Formula	Functional	E<sub>f</sub> [eV/atom]	experiment
CdCl2-type nickel(II) chloride	DFT (PBE)	-0.67	formation enthalpy = -305.5 kJ/mol (CdCl2 type)
C15 Cu<sub>2</sub>Mg	DFT-LDA	-0.14	formation enthalpy = -0.12 eV per atom (by solution calorimetry in liquid aluminium)